Computed values

Gd3AsS5Cl2 in Cc by r2SCAN meta-GGA -> E_above_hull 0.0 meV atom⁻¹, crystal binding energy relative to isolated atoms 4.87 eV per atom, D_calc 5.16 g/cm^3
Zr2TiAl3 in P6_3/mmc by r2SCAN meta-GGA -> calculated E_g 0.00 eV
RbFeZrS3 in Cmcm by r2SCAN meta-GGA -> density of states at the Fermi level 0.23 per eV per atom
ThIr3B2 in P6/mmm by r2SCAN meta-GGA -> ratio of absorption cross-section to particle volume for a small sphere suspended in water at wavelengths of 400 to 700 nm 14 μm²/μm³, ratio of absorption cross-section to particle volume for a small sphere suspended in water at wavelengths of 700 to 1350 nm 3.2 μm²/μm³
BaCrThN4 in P2_1/m by r2SCAN meta-GGA -> m_e* along b 1.2 m0, electron effective mass along a direction 4° from [001] 1.3 m0, effective mass of conduction electrons along a direction inclined 4° to the reciprocal lattice vector a* 12 m0
KBiSnS3 in P2_1/m by r2SCAN + SOC -> r2SCAN E_g w/ SOC 1.21 eV
RuRhAl2 in P4/mmm by r2SCAN meta-GGA -> mean Bader basin volume V_Bader of Ru 21.8 Å^3, mean Bader basin volume V_Bader of Rh 21.2 Å^3, mean Bader basin volume V_Bader of Al 4.9 Å^3
FrAsBrF3 in C2/m by r2SCAN + SOC -> r2SCAN E_g w/ SOC 4.22 eV
Na2LiP3O9·4H2O in P-1 by r2SCAN meta-GGA -> average volume per atom 10.5 Å³/atom; vs measured: volume = 10.72 Å³/atom (diffraction)
LiZrO(PO4) in C2/c by r2SCAN + SOC -> SOC-induced valence-band spin splitting 0.00 meV, valence-band linear Rashba/Dresselhaus spin-splitting coefficient 0.00 eV Å, conduction-electron spin splitting 0.00 meV, conduction-band spin-splitting coefficient α 0.00 eV Å
Ba6Pd2Ag in P-31m by r2SCAN meta-GGA -> hyperbolic spectral bandwidth Δ(ħω) 0.00 eV, mean interband ε″ (800–2500 nm) 23
PrPd2Al in Pnma by r2SCAN meta-GGA -> Fermi-level DOS projected onto Pr 5d orbitals (per eV per Pr atom) 0.62, Fermi-level DOS projected onto Pd 4d orbitals (per eV per Pd atom) 0.16, Fermi-level DOS projected onto Al 3p orbitals (per eV per Al atom) 0.62